MgZn3O4 (Pm), +1.5% equibiaxial strain in (010) by DFT (PBEsol) -> reciprocal of the direction-averaged inverse hole effective mass 0.598 m0, energy difference ΔE with respect to the unstrained lattice 3.424 meV/atom, mean in-plane stress σ∥ (positive = tensile) 3.274 GPa
Ta3NbO10 (P4mm) by DFT (PBEsol) -> electron effective mass m* 0.39 m0
K4CdAs2 (R-3m) by PBE+D3 (remark: without LO-TO splitting) -> ω_max(Γ) 251 cm^-1
Na3RbF4 (Cmmm), Imma-type order, 42% pairs of dissimilar atoms by HSE06@PBE -> computed bandgap 7.48 eV
Cu6ZnGe (P-6m2) by DFT-LDA -> density of states within about 0.2 eV of the Fermi energy 0.297 states/eV per atom
Ga3P2Sb (I-4m2) by DFT (r2SCAN) -> G_Hill 46.64 GPa, Young's modulus E in the Hill approximation 115.9 GPa, elastic stiffness constant C11 146.8 GPa, elastic stiffness constant C12 26.16 GPa, elastic stiffness constant C13 52.78 GPa
Hf2Cr3CN4 (R-3m) by SevenNet-l3i5 (machine-learned potential) -> G_Hill 98.73 GPa, Young's modulus E in the Hill approximation 265.6 GPa, elastic stiffness constant C11 415.8 GPa, elastic stiffness constant C12 253.8 GPa, elastic stiffness constant C13 200.3 GPa, elastic stiffness constant C33 427.8 GPa
NbWS3Te (P3m1) by r2SCAN+rVV10 -> computed bandgap 0.00 eV
TiSiC2 (P63mc) by SCAN -> enthalpy of formation -0.21 eV per atom
WVO4 (Pna21) by PBE+U -> enthalpy of formation -2.29 eV per atom
WPtSe4, ultrathin sheet by DFT (PBE) -> density of states within about 0.2 eV of the Fermi energy 0.503 states/eV per atom
spinel cadmium indium selenide, uniaxial strain ε = +0.8% along [111] by DFT (PBE) -> lattice parameter a 11.59 Å, crystallographic density Dx 5.613 g/cm^3, mean nearest-neighbor separation 2.726 Å, shortest In–neighbor distance in the first coordination shell 2.789 Å, maximum first-shell In–neighbour separation r_max 2.792 Å, mean transverse strain ε_trans -0.197 % [measured: unstrained CdIn2Se4 (tetragonal pseudocubic, P-42m): density 5.54 g/cm³]
rock-salt tantalum(IV) carbide (Fm-3m), at 5 gigapascals by PET-OMAD-S (machine-learned potential) -> mean atomic volume 10.8 Å3/atom [measured: TaC (Fm-3m) at ambient pressure: volume 11.04 Å³/atom (diffraction)]
WTeMo2O12 (P4), -1.5% equibiaxial strain in (100) by DFT (r2SCAN) (remark: doubtful) -> reciprocal of the direction-averaged inverse hole effective mass 1.781 m0
bcc Fe (Im-3m), +1% biaxial strain in the (001) plane by DFT (PBE) -> density of states within about 0.2 eV of the Fermi energy 0.972 states/eV per atom, mean magnitude of the group velocity on the Fermi surface 3.810 10⁵ m/s, degree of spin polarisation around EF 42.11 %, largest single-site spin moment (m_max) 2.295 μB, energy difference ΔE with respect to the unstrained lattice 2.051 meV/atom, mean in-plane stress σ∥ (positive = tensile) 2.552 GPa [measured: unstrained Fe (Im-3m): ordered moment 2.18 μB (for Fe, spin moment, 3d plus 4s, neutron diffraction)]
ScMg2 (I41/amd) by DFT (PBE) -> crystallographic density Dx 2.253 g/cm^3, mean nearest-neighbor separation 3.072 Å, lattice parameter a 4.915 Å, c lattice constant 22.84 Å, mean bond length between the Mg site and its 12 nearest neighbours 3.225 Å